Computed values

[r2SCAN] Ho(SeO3)Cl in Pnma, temp. 300 K: median free path ℓ of the phonons that carry heat = 20 nm, median phonon group velocity (heat-carrying modes) = 2.2 km/s, median τph (heat carriers) = 6.5 ps
[r2SCAN] Mn-Pd compound Mn11Pd21 in P4/mmm, temp. 600 K: median free path ℓ of the phonons that carry heat = 7.7 nm, median phonon group velocity (heat-carrying modes) = 2.6 km/s, median τph (heat carriers) = 2.6 ps
[HSE06] potassium molybdenum bromide K3Mo2Br9 in P63/m: optical dielectric constant = 3.37, optical index n = 1.83, birefringence = 0.088, reflectivity below the band gap = 0.087, clamped-ion polarisability = 46.1 Å³ per formula unit
[HSE06+SOC] Sr2Ta2O7 in Cmcm, holes: (PF/τ)_max (300 K) = 12 ×10¹⁰ W/(m K² s), (PF/τ)_max (600 K) = 27 ×10¹⁰ W/(m K² s), (PF/τ)_max (900 K) = 38 ×10¹⁰ W/(m K² s)
[r2SCAN] barium neodymium ruthenium oxide Ba3NdRu2O9 in P63/m: 1D u_rms(Ba) at 298 K = 0.101 Å, 1D u_rms(Nd) at 298 K = 0.066 Å, 1D u_rms(Ru) at 298 K = 0.063 Å, 1D u_rms(O) at 298 K = 0.107 Å
[r2SCAN] ScAlGe in Cmcm: plasma frequency along the a axis = 4.6 eV, plasma frequency along the b axis = 3.5 eV, Drude plasma energy ħω_p in the c direction = 4.0 eV
[r2SCAN] barium yttrium oxide Ba3Y4O9 in R32: pressure coefficient of the highest-frequency mode = 8.0 cm-1/GPa, mode Grüneisen parameter of the highest-frequency phonon = 1.32, lowest mode Grüneisen constant from 50 cm-1 upwards = 0.19, bulk modulus of elasticity = 110 GPa
[r2SCAN] magnesium nickel arsenide Mg6Ni16As7 in Fm-3m: formation energy from the elements = -0.34 eV atom⁻¹
[HSE06+SOC] gold tin arsenide AuSnAs in C2, free holes: thermopower S with 1e+18 carriers/cm³ at 600 K = -18 μV/K, thermopower S with 1e+19 carriers/cm³ at 600 K = 168 μV/K, thermopower S with 1e+20 carriers/cm³ at 600 K = 156 μV/K, thermopower S with 1e+21 carriers/cm³ at 600 K = 68 μV/K
[r2SCAN] rubidium vanadium sulfide RbV5S8 in Cm: u_rms(S) along a at 298 K = 0.081 Å, rms displacement of S along the b axis at 298 K = 0.078 Å, root-mean-square displacement of sulfur along the c axis at 298 K = 0.084 Å
[r2SCAN and HSE06] barium copper fluoride Ba2Cu5F14 in C2/c (remark: has imaginary modes): optical dielectric constant = 2.44, optical index n = 1.56, birefringence = 0.037, reflectivity below the band gap = 0.048, clamped-ion polarisability = 21.5 Å³ per formula unit, frequency of the highest polar LO mode = 578 1/cm
[r2SCAN] Ba2ZnTeO6 in Fm-3m, temp. 300 K: wavenumber below which modes carry 50% of the heat in a polycrystal with 100 nm grains = 90 1/cm, wavenumber below which modes carry 90% of the heat in a polycrystal with 100 nm grains = 432 1/cm
[r2SCAN] copper magnesium oxide CuMgO2 in I41/amd, temp. 300 K: κ_lat = 18 W m-1 K-1, isotopically pure κph = 18 W m-1 K-1, κph with boundary scattering for 100 nm grains = 10 W m-1 K-1, phononic thermal diffusivity = 5.3 mm²/s, ρc_v = 3.33 MJ/(m³ K), heat-capacity-weighted anharmonic linewidth-to-frequency ratio in percent = 1.2
[r2SCAN] Mg2ScPN4 in Pmn21: αe = 1.81, stabilisation energy of the electron polaron = 168 meV, electron polaron mass = 2.2 mₑ, αh = 2.69, hole-polaron binding energy Eb = 254 meV, ⟨ħω_LO⟩ = 91 meV
[r2SCAN+rVV10] Sn3Se2S2 in C2/m, temp. 600 K: wavenumber below which modes carry 50% of the heat in a polycrystal with 100 nm grains = 41 1/cm, wavenumber below which modes carry 90% of the heat in a polycrystal with 100 nm grains = 143 1/cm
[r2SCAN] barium palladium vanadium oxide BaPdV2O8 in P-3: 1D u_rms(Ba) at 298 K = 0.108 Å, 1D u_rms(Pd) at 298 K = 0.069 Å, 1D u_rms(V) at 298 K = 0.077 Å, 1D u_rms(O) at 298 K = 0.105 Å
[HSE06] Ca3SbP in Pmmn: optical dielectric constant = 7.97, optical index n = 2.82, birefringence = 0.091, reflectivity below the band gap = 0.227, clamped-ion polarisability = 23.8 Å³ per formula unit
[r2SCAN+SOC] Na2AuSb in Cmcm (remark: The undoped crystal's own electrons and holes change the coefficient by 10 μV/K or more up to 10¹⁹ per cm³ at 600 K and up to 10¹⁹ at 900 K, and the second set's often at heavier doping and lower temperature too. Those values, of which some even have their sign reversed, hang on the gap, and on giving electrons and holes the same relaxation time. r2SCAN usually makes a gap too narrow. HSE06 gives these bands a gap of 0.53 eV): undoped Seebeck coefficient at 300 K = -1 μV/K, undoped Seebeck coefficient at 600 K = -33 μV/K, undoped Seebeck coefficient at 900 K = -54 μV/K
[HSE06+SOC] yttrium fluoride YF3 in P-3c1, free holes: thermopower S with 1e+18 carriers/cm³ at 300 K = 661 μV/K, thermopower S with 1e+19 carriers/cm³ at 300 K = 463 μV/K, thermopower S with 1e+20 carriers/cm³ at 300 K = 270 μV/K, thermopower S with 1e+21 carriers/cm³ at 300 K = 111 μV/K
[HSE06+SOC] bismuth gallium oxide BiGaO3 in R3c, electrons as charge carriers: thermopower S with 1e+18 carriers/cm³ at 600 K = -627 μV/K, thermopower S with 1e+19 carriers/cm³ at 600 K = -429 μV/K, thermopower S with 1e+20 carriers/cm³ at 600 K = -236 μV/K, thermopower S with 1e+21 carriers/cm³ at 600 K = -81 μV/K
[r2SCAN] indium tungsten oxide In6WO12 in R-3 (remark: without LO-TO splitting): maximum zone-center phonon frequency (no LO-TO splitting) = 819 1/cm
[r2SCAN] tin germanide SnGe7 in P-43m: pressure coefficient of the highest-frequency mode = 4.8 cm-1/GPa, mode Grüneisen parameter of the highest-frequency phonon = 1.13, lowest mode Grüneisen constant from 50 cm-1 upwards = -1.2, bulk modulus of elasticity = 65 GPa
[r2SCAN+rVV10] VO(AsO4) in P21/c: u_rms(O) along a at 298 K = 0.094 Å, rms displacement of O along the b axis at 298 K = 0.103 Å, root-mean-square displacement of oxygen along the c axis at 298 K = 0.093 Å
[r2SCAN] AgBi2S3Cl in P21/m: volume = 23.6 Å^3/atom [lab value: volume = 23.39 Å³/atom (diffraction)]